Simulation summary

## Ga2 In2 P1 Sb3 (space group P4mm)
GGA-PBEsol results
volume per atom: 24.8 Å3/atom

## AuCu3-type UPb$_{3}$ (space group Pm-3m)
GGA-PBEsol results
volume per atom: 26.6 Å3/atom
measured: volume = 27.36 Å³/atom (diffraction)

## Cd1 Ge1 Rb2 Te4 (space group I-42m)
GGA-PBEsol results
volume per atom: 34.1 Å3/atom

## Cl5 Nb1 S1 Tl2 (space group I4mm)
HSE06 hybrid DFT results
volume per atom: 28.6 Å3/atom

## Ag1 O3 Te1 (space group C2/m)
r2SCAN+D3(BJ) results
volume per atom: 16.1 Å3/atom

## Sn2Ge5Se3Te4 (space group Cm), +1% biaxial strain in the (100) plane
r2SCAN meta-GGA results
volume per atom: 28.9 Å3/atom

## Ag1 Gd1 Se2 (space group I4$_{1}$md), P = 3 GPa
GGA-PBEsol results
volume per atom: 22.6 Å3/atom

## HfReS2Se2 (space group P-3m1)
r2SCAN+rVV10 results
remark: doubtful
volume per atom: 21.9 Å3/atom

## SnGe4Si7 (space group Cm), -1% biaxial strain in the (010) plane
DFT-LDA results
volume per atom: 21.4 Å3/atom

## chalcopyrite MgSiP$_{2}$
PET-OMat-S (machine-learned potential) results
volume per atom: 21.2 Å3/atom
measured: volume = 20.65 Å³/atom (diffraction)

## Ir5 Ni1 (space group Amm2)
GGA-PBEsol results
volume per atom: 13.6 Å3/atom

## Ba1 Ge2 (space group P6/mmm)
rVV10+SOC results
volume per atom: 29.5 Å3/atom
measured: Ba1 Ge2 (I41/amd): volume = 27.76 Å³/atom (diffraction)